DFT results

formula & space group & system & method & remark & V/N [A^3/atom] & expt. \\
\hline
rhombohedral Pb2Zn3S3Te2 & R3m, no. 160 & - & DFT-PBEsol & - & 27 & - \\
tetragonal Cs2MoOBr5 & I4mm, no. 107 & (001) in-plane biaxial strain of +3% & AM05 & - & 36 & - \\
NbCoRuSi2 & I-4m2 & - & PET-OMat-S (machine-learned potential) & - & 14 & - \\
hexagonal gallium telluride & P6_3/mmc, no. 194 & - & DFT (LDA) & - & 28 & GaTe (C2/m): volume 29.94 Å³/atom (diffraction) \\
trigonal AlBP2 & P3m1, no. 156 & under an applied pressure of 3 GPa & DFT-PBEsol & - & 15 & - \\
tetragonal Cu-Ga-Al compound Cu4GaAl3 & P4/mmm, no. 123 & - & MS1 & - & 13 & - \\
B3 magnesium selenide & - & - & rSCAN & - & 26 & - \\
TaCu5 & P4/mmm & - & HSEsol+SOC & - & 13 & - \\
Cd2ScZn & F-43m & - & MS2 & - & 19 & - \\
cubic Nb-Ta compound NbTa2 & Fd-3m, no. 227 & - & r2SCAN+D3(BJ)-ATM & - & 19 & - \\
MoSnO4 & P213 & - & CHGNet 0.3.0 (machine-learned potential) & - & 18 & - \\
orthorhombic rubidium oxide (RbO) & Immm, no. 71 & - & vdW-DF2 & - & 24 & - \\
tetragonal niobium chromium nitride (NbCrN) & P4/nmm, no. 129 & -1% [001] uniaxial strain & OFR2 & - & 11 & unstrained NbCrN (P4/nmm): volume 11.36 Å³/atom (diffraction) \\
CsKBe2Br6 & Cm & -1.5% biaxial strain in the (100) plane & DFT-PBEsol & - & 31 & - \\
cubic V-Cr-Ru compound V3CrRu4 & Im-3m, no. 229 & - & PET-OMat-S (machine-learned potential) & - & 14 & - \\
NiAs-type AlAs & P63/mmc & - & GFN1-xTB (tight binding) & doubtful: it relaxed to a cell whose proportions differ from the given one's by over 8% & 17 & AlAs (F-43m): volume 22.67 Å³/atom (diffraction) \\